{"compound": "Sr2HfNbO6", "space_group": "P4/mmm", "method": "GGA-PBE", "theoretical density [g/cm3]": 6.517, "average nearest-neighbor distance [angstrom]": 2.211, "length of lattice vector a [angstrom]": 4.102, "lattice parameter c [angstrom]": 8.219, "⟨d⟩ from the Hf site to its 6 NNs [angstrom]": 2.061}
{"compound": "fcc platinum hydride", "method": "GGA-PBE", "DOS near EF (about ±0.2 eV) [states/eV per atom]": 0.262, "avg. Fermi velocity vF [10⁵ m/s]": 7.324}
{"compound": "CdSnSi2O6", "space_group": "C2/c", "method": "SevenNet-l3i5 (machine-learned potential)", "lowest optical phonon frequency at Γ (imaginary shown as negative) [cm-1]": 58.33}
{"compound": "PtIn2", "space_group": "Fm-3m", "method": "GGA-PBEsol", "cell volume per atom [A^3/atom]": 22, "experimental value": "volume = 21.48 Å³/atom (diffraction)"}
{"compound": "rutile VO2", "space_group": "P42/mnm", "method": "GGA-PBEsol", "theoretical density [g/cm3]": 4.762, "average nearest-neighbor distance [angstrom]": 1.907, "length of lattice vector a [angstrom]": 4.540, "lattice parameter c [angstrom]": 2.806, "⟨d⟩ from the V site to its 6 NNs [angstrom]": 1.911, "experimental value": "density = 4.65 g/cm³ (C4 (rutile type)), a = 4.554, c = 2.856 Å (tetragonal VO2(R), above the 68 C transition)"}
{"compound": "chalcopyrite cadmium tin arsenide", "space_group": "I-42d", "method": "r²SCAN", "GH [GPa]": 25.73, "aggregate Young's modulus Y (VRH) [GPa]": 66.89, "elastic stiffness constant C11 [GPa]": 78.15, "elastic stiffness constant C12 [GPa]": 44.32, "elastic stiffness constant C13 [GPa]": 44.92, "elastic stiffness constant C33 [GPa]": 76.27, "experimental value": "Young's modulus = 75 GPa"}
{"compound": "CdHgSe2", "space_group": "P-4m2", "method": "GGA-PBEsol", "K0 [GPa]": 52}
{"compound": "Mo2CrC2", "space_group": "P4/mbm", "method": "GGA-PBE", "length of lattice vector a [angstrom]": 5.900, "lattice parameter c [angstrom]": 2.936}
{"compound": "In2SbAs", "space_group": "R3m", "method": "r²SCAN", "cell volume per atom [A^3/atom]": 32}
{"compound": "B6N5As", "space_group": "R32", "method": "HSE06@PBE", "theoretical Eg (direct) [eV]": 2.463}
{"compound": "ZrSSe", "system": "sheet, on the lattice of PtSSe", "method": "GGA-PBEsol", "electron affinity [eV]": 5.3}
{"compound": "MoZrS4", "system": "free-standing 2D crystal", "method": "revPBE", "remark": "doubtful", "DOS near EF (about ±0.2 eV) [states/eV per atom]": 0.576}
{"compound": "AlAg", "space_group": "P4/nmm", "method": "GGA-PBE", "DOS near EF (about ±0.2 eV) [states/eV per atom]": 0.254, "avg. Fermi velocity vF [10⁵ m/s]": 9.936}
{"compound": "SnGeTe2", "space_group": "R-3m", "system": "+1.6% biaxial strain in (0001), no Poisson relaxation", "method": "LDA", "theoretical Eg (direct) [eV]": 0.238}
{"compound": "PbCdI4", "space_group": "R-3m", "method": "PBE+D3(BJ)", "cell volume per atom [A^3/atom]": 38}
{"compound": "CoAgAl5", "space_group": "Cm", "method": "GGA-PBEsol", "DOS near EF (about ±0.2 eV) [states/eV per atom]": 0.445}
{"compound": "SnHfO3", "system": "free-standing 2D crystal", "method": "GGA-PBEsol", "theoretical VBM–CBM gap [eV]": 3.4}
{"compound": "ZrO2", "space_group": "P42/nmc", "system": "at 2 GPa", "method": "GGA-PBE", "lowest optical phonon frequency at Γ (imaginary shown as negative) [cm-1]": 88.15, "relative permittivity εr (electronic contribution, averaged over directions)": 5.500, "direction-averaged n(0)": 2.345, "ne − no": -0.149, "experimental value": "ZrO2 (phase not stated) at ambient pressure: size of the birefringence = 0.07; ZrO2 (tetragonal, P42/nmc): refractive index = 2.05 (film, visible region, approximate); ZrO2 (tetragonal, P42/nmc) at ambient pressure: electronic permittivity = 4.9 (average over directions)"}
{"compound": "TiMoCo4", "space_group": "F-43m", "method": "SevenNet-l3i5 (machine-learned potential)", "remark": "without LO-TO splitting", "top zone-centre optical mode [cm-1]": 393}
{"compound": "Au3In2Sn", "space_group": "C2/m", "method": "PW91", "remark": "doubtful: it includes the strain energy of another functional's geometry", "ΔEf [eV/atom]": -0.1}
{"compound": "Bi4Sb2Te5Se", "space_group": "P3m1", "system": "+3% isotropic strain within the (0001) plane", "method": "HSE06+D3(BJ)", "theoretical VBM–CBM gap [eV]": 0.0}
{"compound": "Hf4TiSnS12", "system": "sheet", "method": "SCAN", "ionization potential (IP) [eV]": 6.6}
{"compound": "nickeline (NiAs)", "space_group": "P63/mmc", "system": "-1.6% biaxial strain in the (0001) plane", "method": "GGA-PBEsol", "DOS near EF (about ±0.2 eV) [states/eV per atom]": 0.551}
{"compound": "TiSiC2", "space_group": "R3m", "method": "LDA", "remark": "doubtful: it includes the strain energy of another functional's geometry", "ΔEf [eV/atom]": -0.1}
{"compound": "AlSbO3", "space_group": "Pm-3m", "method": "revPBE", "GH [GPa]": 107.4, "aggregate Young's modulus Y (VRH) [GPa]": 268.5, "elastic stiffness constant C11 [GPa]": 298.6, "elastic stiffness constant C12 [GPa]": 119.7, "elastic stiffness constant C44 [GPa]": 121.3}
{"compound": "CuInCl4", "space_group": "P2/m", "method": "PBE+D3(BJ)", "ΔEf [eV/atom]": -0.9}
{"compound": "TaWN2", "space_group": "Pmm2", "method": "AM05", "DOS near EF (about ±0.2 eV) [states/eV per atom]": 0.400, "avg. Fermi velocity vF [10⁵ m/s]": 4.974}
{"compound": "PtInGa", "space_group": "F-43m", "method": "LDA", "ΔEf [eV/atom]": -0.5}
{"compound": "PdTe2 (palladium ditelluride)", "space_group": "P-3m1", "system": "external pressure of 8 GPa", "method": "r²SCAN", "remark": "without LO-TO splitting", "top zone-centre optical mode [cm-1]": 197}
{"compound": "BaGaBO3Cl2", "space_group": "P63/m", "method": "GGA-PBE", "theoretical Eg (direct) [eV]": 4.397}
{"compound": "Hf3Zr3AlGe", "space_group": "R-3", "method": "SevenNet-l3i5 (machine-learned potential)", "remark": "without LO-TO splitting", "top zone-centre optical mode [cm-1]": 254}
{"compound": "Zr2Nb3CN4", "space_group": "Immm", "system": "-3% isotropic strain within the (001) plane", "method": "GGA-PBE", "length of lattice vector a [angstrom]": 3.094, "cell length b [angstrom]": 4.345, "lattice parameter c [angstrom]": 16.56, "theoretical density [g/cm3]": 7.893, "average nearest-neighbor distance [angstrom]": 2.175, "shortest Zr nearest-neighbour distance [angstrom]": 2.174}